Simulation summary

* rhombohedral GeSe, 2D sheet, 1 monolayer: DFT-PBE computed Eg (direct) 2.510 eV [observed: GeSe (Pnma): smallest direct gap 1.52 eV (nanostructure, 4 layers, diffuse reflectance)]
* cubic Cd4 S1 Se3 (space group P4̄3m): DFT (r2SCAN) theoretical density 5.326 g/cm^3, average nearest-neighbor distance 2.599 angstrom, lattice parameter along the a axis 6.074 angstrom, average nearest-neighbor distance around S (CN = 4) 2.567 angstrom, average nearest-neighbor distance around Se (CN = 4) 2.652 angstrom